1. rhombohedral BN, under 1.5 GPa: HSE06 calculated energy gap 5.33 eV [experimental value: BN (3-layer polytype, R3m) at ambient pressure: optical gap = 5.95 eV (8 K, micro-photoluminescence)]
2. A15 V<sub>3</sub>Ge (Pm-3n), uniaxial strain ∥ [110]: +1%: HSE06 calculated energy gap 0.00 eV [experimental value: unstrained V3Ge (A15, Pm-3n): band gap = 0 eV (a metal, no gap)]